DFT results

formula, space group, system, method, remark, result, observed
Cd2HgTe4Zn, R3m, "Al on the Hg site (Al(Hg)), 1 in every 4 substituted", r2SCAN+D3(BJ), doubtful, substitution energy 0.13 eV, -
Cu6MoO8, Pm-3, "neutral Mo on the Cu site (Mo(Cu)), 30-atom simulation cell", DFT-r2SCAN, doubtful, largest spin moment on one atom 1.296 μB, -
Al6AsSb5, P-62m, -, DFT-PBEsol, -, formation energy -0.03 eV/atom, -
SiTa3, I-4, "(100) facet, film thickness 10.2 Å", optB88-vdW, -, work function 4.36 eV, -
Ba2Sr4Bi3O2, I4/mmm, -, DFT-PBEsol, -, density of states within about 0.4 eV of the Fermi level 0.575 states/eV per atom, -
AlCuPtTi, F-43m, -, PET-OMat-S (machine-learned potential), -, formation energy -0.72 eV/atom, -
InScSe3Zn, P2_1/m, -, WC, -, calculated band gap 0.89 eV, -
AuCrTe2, R-3m, -, HSE12s, -, largest spin moment on one atom 3.455 μB, -
Al2GeSe, I-42d, "(110) facet, film thickness 4.1 Å", DFT (LDA), -, ionization energy 5.38 eV, -
Ga4In2S3Te3, -, "Sb on the Te site (Sb(Te)) (next to 3 Ga) in a sheet, 1 in every 9 substituted", DFT (LDA), doubtful: it includes the strain energy of another functional's geometry, substitution energy 1.23 eV, -
FeLa, P6_3/mmc, "neutral vacant Fe site (Va(Fe)) (site 2 of 2), 32-site supercell, μ_Fe at the Fe-rich limit", DFT-PBEsol, -, formation energy 1.22 eV, -
BKO2, R-3c, "neutral vacant O site (Va(O)) (6-fold site), 48-atom host supercell, chemical potentials taken from the elemental phases", DFT-PBEsol, -, formation energy 6.32 eV, -
Y2PdGa, Fm-3m, "La substituting for Y, 1 in 16", r2SCAN+SOC, -, density of states within about 0.4 eV of the Fermi level 0.582 states/eV per atom, -
Te6V2Zr, C2/m, "sheet, 2L", MS0, "doubtful: the cells may differ in a second way, such as a distortion that only some of them made, so their differences needn't come from the stated change", net magnetic moment 0.31 μB/atom, -
AlMg3Pd12, P4/mmm, "neutral vacant Pd site (Va(Pd)) (site 5 of 5), 32-atom host supercell, chemical potentials taken from the elemental phases", mBEEF, doubtful: it includes the strain energy of another functional's geometry, formation energy 1.24 eV, -
Pt3Zn2, -, "(0001) film, about 11 Å thick ({111} on the underlying cubic axes)", DFT-PBEsol, -, work function 5.25 eV, -
Pd3Sn, I4/mmm, -, HSE12s, -, density of states within about 0.4 eV of the Fermi level 0.282 states/eV per atom, -
AlPd2Sc4, R-3m, "(0001) facet, film thickness 7.3 Å", rev-vdW-DF2, doubtful: it includes the strain energy of another functional's geometry, surface energy 1.08 J/m2, -
Na2S4SnZn, I-42m, -, MACE-MPA-0+D3(BJ) (machine-learned potential), -, volume 24.5 Å³/atom, -
Li2N2Ti, P-3m1, "neutral O interstitial defect (O(i)), 45-atom host supercell, chemical potentials taken from the elemental phases", DFT-HSE06, doubtful: it includes the strain energy of another functional's geometry, formation energy 2.58 eV, -
rock-salt ScS, Fm-3m, "V substituting for Sc, 1 in 16", DFT (LDA), -, density of states within about 0.4 eV of the Fermi level 0.587 states/eV per atom; spin polarisation near the Fermi level 6.71 %; net spin moment of the cell 2.583 μB; largest spin moment on one atom 2.203 μB, -
AlGeO3, P-31m, -, HSE06+BSE, -, refractive index at 589 nm with excitons 1.945, -
MgTb, Pm-3m, -, DFT-PBEsol, -, lattice constant a 3.764 Å, a = 3.778 Å (diffraction)
MAX-phase CGaV2, -, "(10-10) facet, film thickness 12.6 Å", HISS, doubtful: it includes the strain energy of another functional's geometry, surface energy 3.29 J/m2, -